Computed values

According to SCAN, a neutral Zr$_{\mathrm{Hf}}$ center in Hf$_2$ZrSnO$_8$ (Fmm2, No. 42) (24-atom cell, from the pure elements) (remark: doubtful: it includes the strain energy of another functional's geometry) has a formation enthalpy of 0.1 eV.
At the GGA-PBEsol level, a (11-20) film of NbN (about 9 Å thick, with Ta for the outermost Nb) shows a mean distance to the closest neighbouring atom of 2.136 Å, a geometric thickness (center to center of the outermost atoms) of 7.140 Å and a first-neighbor distance from a substitutional site to the film's host atoms of 2.032 Å.
At the GGA-PBE level, the (11-20) facet of CoNiSi$_4$ (R-3m, No. 166) (7.5 Å film) shows a WF of 4.8 eV.
At the WC level, Sr$_2$HfSnO$_6$ (C2/m, No. 12) (remark: doubtful: it includes the strain energy of another functional's geometry) shows a formation energy of -3.0 eV atom⁻¹.
At the r2SCAN+D3(BJ) level, a two-dimensional structure of ZrSeS$_2$ (Pm, No. 6) (1 layer) shows a cleavage energy E$_{cl}$ of 0.3 J/m^2.
At the GGA-PBE level, the (001) surface of SnS2 (Fd-3m) (7.9 Å film) shows an IP of 6.0 eV. Experiment gives SnS2 (2H polytype, hexagonal layered, P-3m1) an ionisation energy of 6.44 eV (single crystal, (001) face, 300 K, XPS valence band and secondary electron cut-off).
According to GGA-PBE, CdSnSb$_2$ (R3m, No. 160) has a lattice parameter along the a axis of 4.703 Å and a unit-cell parameter c of 22.76 Å.
At the GGA-PBEsol level, the (100) facet of MgZn$_4$SeTe$_4$ (Imm2, No. 44) (8.7 Å film) shows an IP of 5.4 eV.
According to rev-vdW-DF2, Se substituting for S (site 2 of 4) in CdS (P63mc) (1 in 24) (remark: doubtful: it includes the strain energy of another functional's geometry) has a substitutional energy of 0.3 eV.
According to PW91, face-centered cubic elemental rhodium has a density of states N(E) averaged over approximately E$_F$ ± 0.2 eV of 1.286 states/eV per atom and an average Fermi velocity of 6.168 10⁵ m/s.
At the r²SCAN level, InAlGa2As4 (P-42m) shows an ω$_{max}$(Γ) of the simulation cell of 352.3 cm-1 and an energy relative to the composition-weighted average of InGa$_3$As$_4$ and InAl$_3$As$_4$ in their P-43m forms of 2.142 meV per atom.
At the GGA-PBE level, magnesium diboride (Cmmm, No. 65) shows a density of states N(E) averaged over approximately E$_F$ ± 0.4 eV of 0.226 states/eV per atom, an unscreened plasma energy averaged over polarisation directions of 7.043 eV and a directionally averaged resistivity–mean free path product of 9.084 10⁻¹⁶ Ω m². In the lab, MgB2 (P6/mmm) shows a plasma energy of 6.3 eV (roughly, along c, from the spectral weight below 1.7 eV, at room temperature, by ellipsometry and reflectivity, on a single crystal).